PBE+D3 gives ordered MgSi0.5Ge0.5N2 (Pc) ((010) in-plane biaxial strain of -0.75%) a calculated band gap of 3.36 eV.
Experimentally, PbS0.5Se0.5 (alloy, Fm-3m) has a band gap of 0.33 eV (300 K). HSE06@PBE predicts that ordered PbS0.5Se0.5 (Imma) has a calculated band gap of 0.48 eV.
AM05 predicts that ordered Sr0.5Ca0.5WS3 (P4/mmm) has a calculated band gap of 0.00 eV.
revTPSS predicts that Ti3Nb2WN6 (Cmmm) has a calculated band gap of 0.00 eV.